Within DFT (PBEsol), ZrNbVN$_{3}$ (space group Imm2, no. 44) is found to have a longest N bond length in the first coordination shell of 2.251 angstrom.
Within DFT (PBEsol), ordered Cd$_{0.75}$Hg$_{0.25}$Se (space group R3m, no. 160) is found to have an elastic stiffness constant C$_{44}$ of 13.04 GPa, an isotropic Poisson ratio (VRH) of 0.368, a longitudinal acoustic velocity (polycrystalline average) of 3.388 km/s, a shear sound speed (polycrystalline) of 1.549 km/s and a θ$_{D}$^el of 170.6 K.
Within DFT (PBEsol), Cd$_{4}$SnTe$_{5}$ (space group R$\bar{3}$m, no. 166) is found to have a ΔH$_{f}$ of -0.28 eV/atom.
As10Te3 (space group R-3m) was studied in DFT-LDA, where its theoretical band gap equals 0.00 eV.
Ga$_{2}$B$_{2}$N$_{3}$As (space group R3m, no. 160) was studied in TASK (remark: doubtful: the gap is so narrow that the bands may be crossed or inverted), where its theoretical E$_{g}$^dir equals 0.053 eV.
Within rev-vdW-DF2, WPtTe4 (space group P2/m) is found to have a ΔH$_{f}$ of -0.02 eV/atom.
Within HSE06 hybrid DFT, CaMg$_{3}$Hf$_{4}$Co$_{6}$ (space group Pm, no. 6) is found to have a theoretical band gap of 0.00 eV.
Within DFT (PBEsol), L10 NiFe (space group P4/mmm, no. 123) (+2.25% shear strain between [001] and [100]) is found to have a density of states within about 0.2 eV of the Fermi energy of 0.646 states/eV per atom, an avg. Fermi velocity v$_{F}$ of 4.507 10⁵ m/s, an electron spin polarization in an energy window around E$_{F}$ of -31.17 %, a largest local spin magnetic moment μ$_{spin}$ of 2.532 μ_B, an E$_{strain}$ of 2.501 meV per atom and a tangential stress of 3.294 GPa. In experiments on unstrained Fe0.5Ni0.5 (alloy, Fm-3m), the ordered moment is 2.6 μB (for Fe, neutron diffraction and magnetometry).
ScNbO4 (space group I41/a) was studied in GW (G0W0@r2SCAN), where its theoretical band gap equals 5.05 eV. Experiment gives ScNbO4 (P2/c) an optical gap of 4.8 eV (from a fit with excitons, not a Tauc plot, at room temperature, by diffuse reflectance, on a powder).
zinc-blende Si$_{0.5}$Ge$_{0.5}$ (space group F$\bar{4}$3m, no. 216) (-3.6% uniaxial strain along [001]) was studied in PBEsol+SOC, where its theoretical band gap equals 0.00 eV. Experiment gives Si0.5Ge0.5 (alloy, amorphous) an optical gap of 1.43 eV (film, hydrogenated a-Si,Ge:H, about 50 at.% Ge, magnetron sputtered, Tauc plot).
PdAuIn$_{4}$ (space group P4/mmm, no. 123) was studied in WC, where its density of states within about 0.2 eV of the Fermi energy equals 0.342 states/eV per atom.
Within PBE0, MgAlInSiO6 (space group R3) is found to have a theoretical E$_{g}$^dir of 6.335 eV.
Within r2SCAN+D3(BJ), TaPtS$_{2}$Se$_{2}$ (space group Pm, no. 6) is found to have a density of states within about 0.2 eV of the Fermi energy of 0.512 states/eV per atom.
Ba3Ge2Si2 (space group Immm) was studied in rVV10, where its density of states within about 0.2 eV of the Fermi energy equals 0.593 states/eV per atom.
Hf$_{4}$N$_{2}$O$_{5}$ (space group I4cm, no. 108) was studied in HISS, where its lowest zone-centre optic mode frequency (negative when imaginary) equals 107.0 1/cm.
AgCuHgGeSe$_{4}$ (space group Ama2, no. 40) was studied in HSE06 hybrid DFT, where its density of states within about 0.4 eV of the Fermi energy equals 0.268 states/eV per atom.